{"compound": "europium rhodium antimonide Eu12Rh5Sb", "space_group": "Immm", "method": "PBE+U", "largest single-site spin moment (m_max) [μ_B]": 6.810}
{"compound": "Li6MnB4O10", "space_group": "P-1", "method": "r2SCAN", "magnetic moment [Bohr magnetons per atom]": 0.24}
{"compound": "scandium indium oxide ScInO3", "space_group": "R3c", "system": "under biaxial strain of -1% in the (10-10) plane", "method": "RPBE", "mean atomic volume [Å³ per atom]": 12.9}
{"compound": "TaNbCN", "space_group": "Pmm2", "method": "r2SCAN", "remark": "doubtful: it includes the strain energy of another functional's geometry", "energy per atom referenced to the Cm-ordered phase with 75% unlike pairs [meV atom⁻¹]": -3.333}
{"compound": "In2AlGaO6", "space_group": "R3", "system": "+1.6% biaxial strain in the (0001) plane", "method": "PET-OMAD-S+D3(BJ) (machine-learned potential)", "strain energy per atom [meV atom⁻¹]": 6.797, "average in-plane normal stress (+ tensile, − compressive) [GPa]": 6.305}
{"compound": "AuCuSn2 intermetallic", "space_group": "C2/m", "system": "uniaxial strain ε = -1% along [001]", "method": "PBEsol", "electronic density of states near the Fermi level (within about 0.4 eV) [states/eV per atom]": 0.366}
{"compound": "hafnium zirconium silicide HfZrSi2", "space_group": "P21/c", "system": "+3% [001] uniaxial strain, lateral dimensions fixed", "method": "PBEsol", "electronic density of states near the Fermi level (within about 0.4 eV) [states/eV per atom]": 0.300, "strain energy per atom [meV atom⁻¹]": 12.67, "tension-positive uniaxial stress [GPa]": 7.663}
{"compound": "ScInN2", "space_group": "R-3m", "method": "r2SCAN", "mean atomic volume [Å³ per atom]": 12.0}
{"compound": "cadmium tin antimonide CdSnSb2", "space_group": "I-42d", "method": "PBEsol", "mean atomic volume [Å³ per atom]": 34.3}
{"compound": "hafnium titanium niobium nitride HfTi3NbN5", "space_group": "R3m", "method": "SevenNet-0 (machine-learned potential)", "elastic constant C44 [GPa]": 159.8}
{"compound": "Na2O (sodium oxide)", "space_group": "Pnma", "system": "uniaxial strain ε = +1% along [100]", "method": "r2SCAN", "strain energy per atom [meV atom⁻¹]": 0.360, "tension-positive uniaxial stress [GPa]": 0.890}
{"compound": "SnTiS2Se2", "system": "freestanding sheet", "method": "r2SCAN", "formation energy from the elements [eV per atom]": -0.85}
{"compound": "barium lanthanum tantalum oxide Ba2LaTaO6", "space_group": "R-3", "method": "PBEsol", "remark": "without LO-TO splitting", "highest Γ-point phonon frequency [cm-1]": 773}
{"compound": "NbP (niobium phosphide)", "space_group": "P-6m2", "system": "under biaxial strain of +0.5% in the (0001) plane", "method": "PBEsol", "remark": "without LO-TO splitting", "highest Γ-point phonon frequency [cm-1]": 369, "expt.": "unstrained NbP (I41md): highest zone-centre phonon 391 cm⁻¹ (single crystal, Raman at room temperature)"}
{"compound": "TaWMoN3", "space_group": "P3m1", "system": "-1% biaxial strain in the (0001) plane", "method": "PET-MAD-S 1.6 (machine-learned potential)", "strain energy per atom [meV atom⁻¹]": 3.454, "average in-plane normal stress (+ tensile, − compressive) [GPa]": -5.483}
{"compound": "aluminum indium arsenide AlIn5As6", "space_group": "Cm", "system": "uniaxial strain ε = -1% along [010]", "method": "PBEsol", "strain energy per atom [meV atom⁻¹]": 0.648, "tension-positive uniaxial stress [GPa]": -0.725}
{"compound": "MgH2MoO5", "space_group": "P-1", "system": "uniaxial strain ε = -1% along [001]", "method": "PBE", "mean atomic volume [Å³ per atom]": 12.2, "expt.": "unstrained MgH2MoO5 (P-1): volume 11.79 Å³/atom (diffraction)"}
{"compound": "simple cubic bismuth", "method": "PBE+D3(BJ)", "remark": "doubtful: it includes the strain energy of another functional's geometry", "relative total energy (Cmce phase taken as zero) [meV atom⁻¹]": 3.95}
{"compound": "low quartz (silica)", "system": "under biaxial strain of +1% in the (0001) plane", "method": "PBEsol", "strain perpendicular to the (0001) plane [%]": -0.140}
{"compound": "TaNbCo6 intermetallic", "space_group": "P4/mmm", "system": "under biaxial strain of -0.8% in the (001) plane", "method": "PBEsol", "mean atomic volume [Å³ per atom]": 11.5}
{"compound": "tin zirconium oxide SnZrO3", "space_group": "R3m", "system": "under biaxial strain of +1% in the (0001) plane", "method": "HSE06", "calculated energy gap [eV]": 3.66}
{"compound": "cadmium mercury zinc selenide Cd3HgZn2Se6", "space_group": "P3m1", "system": "under biaxial strain of +0.75% in the (0001) plane", "method": "PET-MAD-S 1.6+D3(BJ) (machine-learned potential)", "strain energy per atom [meV atom⁻¹]": 0.732, "average in-plane normal stress (+ tensile, − compressive) [GPa]": 0.607}
{"compound": "rutile-type magnesium fluoride", "method": "RPBE", "mean atomic volume [Å³ per atom]": 12.1, "expt.": "volume 10.73 Å³/atom (diffraction)"}
{"compound": "titanium tungsten nickel silicide TiWNi2Si4", "space_group": "P2/m", "method": "PET-OMat-S (machine-learned potential)", "mean atomic volume [Å³ per atom]": 13.4}
{"compound": "hexagonal dicobalt germanide", "space_group": "P63/mmc", "system": "pressure: 20 GPa", "method": "r2SCAN", "relative change in volume ΔV/V0 [%]": -7.120}
{"compound": "ruthenium cobalt nickel silicide RuCo2NiSi8", "space_group": "Cmmm", "system": "pressure: 5 GPa", "method": "PBEsol", "maximum distance from Si to its first-shell neighbors [Å]": 2.941, "relative change in volume ΔV/V0 [%]": -2.501}
{"compound": "Al2AsBi", "space_group": "P-4m2", "method": "PBE", "Hill shear modulus [GPa]": 26.68, "Young's modulus (Voigt–Reuss–Hill average) [GPa]": 67.37, "elastic constant C11 [GPa]": 87.01, "elastic constant C12 [GPa]": 23.82, "elastic constant C13 [GPa]": 32.86, "elastic constant C33 [GPa]": 72.77}
{"compound": "TiWGe", "space_group": "P-62m", "system": "at 6 GPa", "method": "r2SCAN", "mean atomic volume [Å³ per atom]": 15.3}
{"compound": "Co2NiFe intermetallic", "space_group": "I4/mmm", "method": "PET-OMat-S (machine-learned potential)", "remark": "without LO-TO splitting", "highest Γ-point phonon frequency [cm-1]": 263}
{"compound": "GeAs2STe3", "space_group": "Imm2", "system": "pressure: 2 GPa", "method": "PBE", "mean atomic volume [Å³ per atom]": 26.4}
{"compound": "Cu6AlGa intermetallic", "space_group": "Pmm2", "system": "pressure: 5 GPa", "method": "PBE+D3", "calculated energy gap [eV]": 0.00}
{"compound": "PdAu intermetallic", "space_group": "R-3m", "method": "PBEsol", "mean atomic volume [Å³ per atom]": 15.9}